Simulation summary

Formula	Symmetry	Case	Method	Remark	Result	lab value
chalcopyrite-type CuPN2	-	ε_biax = -2.4% in the (001) plane	DFT-PBEsol	-	onset energy of strong light absorption (abs. coeff. 10/μm) 3.073 eV; optical reflectance for 589 nm light 23.16 %; index of refraction at 589 nm 2.856; k (589 nm) 0.001; index of refraction at 193 nm 2.218; k (193 nm) 0.886	-
Ge1 Hf2 O8 Si1	Pmma, orthorhombic	-	DD-r2SCANH	-	computed minimum direct energy gap 4.461 eV	-
atokite (Pd3Sn)	-	ε_biax = -3% in the (001) plane	DFT-PBEsol	-	strain energy 22.29 meV/atom; ⟨σ_∥⟩ (tension positive) -8.323 GPa	-
Cu4 Mo1 Ti3	R-3m, rhombohedral	-	DFT (r2SCAN)	-	mass density 7.285 g/cm³; average distance from each atom to its closest neighbor 2.521 angstrom; cell length a 4.298 angstrom; lattice parameter c 21.10 angstrom; avg. 1NN shell distance (Cu site) 2.729 angstrom	-
As2 K2 Sn1	Ibam, orthorhombic	ε_[010] = +0.8%, uniaxial	hybrid DFT (HSE06)	-	computed minimum direct energy gap 1.800 eV; strain energy 0.146 meV/atom; uniaxial stress σ (positive in tension) 0.186 GPa	-
Si3Ge7	I-4m2	+2.4% uniaxial strain along [100], other dimensions held	DFT-PBEsol	doubtful: the gap is so narrow that the bands may be crossed or inverted	computed E_gap 0.09 eV	-
Ca1 Ir2 O6 Sr1	C2/m, monoclinic	-	SevenNet-0 (machine-learned potential)	-	V/N 12.1 Å3/atom	-
KAgHgS2	C2/m	-3% biaxial strain in the (010) plane	DFT (r2SCAN)	-	computed minimum direct energy gap 0.629 eV	-
inverse Heusler Fe2CoSi	-	-	RPA@PBEsol	doubtful: it includes the strain energy of another functional's geometry	formation energy -0.30 eV per atom	-
WTeO6	-	sheet	DFT (r2SCAN)	-	average distance from each atom to its closest neighbor 1.837 angstrom; thickness t measured between outermost atomic centres 6.466 angstrom; cell length a 3.741 angstrom; unit-cell edge length b 3.751 angstrom; ⟨d⟩ from the Te site to its 5 NNs 1.922 angstrom	-
Ag1 F2 Li1 Sn2 Te2	P-4m2, tetragonal	-	DFT-PBEsol	-	CBM effective mass 0.23 m0	-
Cd3 Mg2 Te5	I-4m2, tetragonal	-	optB86b-vdW	-	computed minimum direct energy gap 1.201 eV	Cd0.6Mg0.4Te (alloy, F-43m): band gap 2.35 eV (film, 5 K)